With r²SCAN+rVV10, from the optical spectrum, we obtain for TaInS2 in P63/mmc a plasma frequency of the conduction electrons of 3.18 eV.
With PBEsol, Reuss's bound at 300 K, we obtain for Bi2AcLi3 in P-3m1 a B_R (300 K, PBEsol) of 35 GPa.
Calculations on Sc4NaP4 in I4/mmm with DFT-r2SCAN yield a magnetic moment of 0.05 Bohr magnetons per atom.
With an independent-particle absorption spectrum (r²SCAN+rVV10, shifted to HSE06's gap), we obtain for CdAlSbS in R3m a birefringence at a wavelength of 589 nm of 0.124, an optical constant n at 589 nm of 3.02 and a theoretical optical absorption edge minus bandgap of 1.01 eV.
With DFT-r2SCAN, we obtain for Nb2Ti4O13 in C2/c a formation energy per atom of -3.15 eV per atom.
Calculations on AlNaS2 in R-3m with DFT-HSE06 yield a theoretical band gap of 3.56 eV.
With DFT-PBEsol, we obtain for Os2KO6 in Fm-3m a magnetic moment of 0.00 Bohr magnetons per atom.
Calculations on SiSeS in Cmmm with DFT-HSE06 yield a magnetic moment of 0.00 Bohr magnetons per atom.
Calculations on Cs2S2 in Immm with r²SCAN+rVV10 yield a formation energy per atom of -1.15 eV per atom.
With DFT-PBEsol, we obtain for BiLi2Se2Br in P-3m1 a theoretical band gap of 1.29 eV.
With DFT-r2SCAN, we obtain for Zr3Y2O9 in P-1 a formation energy per atom of -3.81 eV per atom.
Calculations on VSbO5 in Cmcm with DFT-r2SCAN yield an average volume per atom of 16.1 Å3/atom.
With r²SCAN+rVV10, we obtain for β-SnSe a density ρ of 6.21 g/cm3, an energy relative to competing phases of 20 meV per atom and a cohesive energy (E_coh) of 3.54 eV per atom. In experiments on SnSe (Pnma), the density is 6.179 g/cm³ and the cohesive energy is 619 kJ/mol (heats of formation).
Calculations on Ca(SCN)2 in Pm with DFT-r2SCAN yield a density ρ of 1.94 g/cm3 and a cohesive energy (E_coh) of 5.17 eV per atom.
With DFT-r2SCAN, we obtain for scheelite-type VYO4 an ω_max(Γ) without LO-TO splitting of 847 cm^-1, a position of the strongest Raman peak between 120 and 400 cm⁻¹ of 349 cm^-1, a scattering efficiency S of the strongest band at Raman shifts from 120 to 400 cm⁻¹ of 301.9 10⁻⁹ per cm and steradian, a differential Raman cross-section per unit volume summed over all non-LO lines between 120 and 400 cm⁻¹ of 822.2 10⁻⁹ per cm and steradian and a Raman area ratio A_peak/A_total (strongest peak within 120–400 cm⁻¹ over full spectrum) of 19 %. In experiments on it, the highest zone-centre phonon is 829.4 cm⁻¹ (Raman scattering).
Calculations on Bi12SnO20 in I23 with DFT-r2SCAN yield a density ρ of 9.06 g/cm3, an energy relative to competing phases of 16 meV per atom and a cohesive energy (E_coh) of 3.98 eV per atom.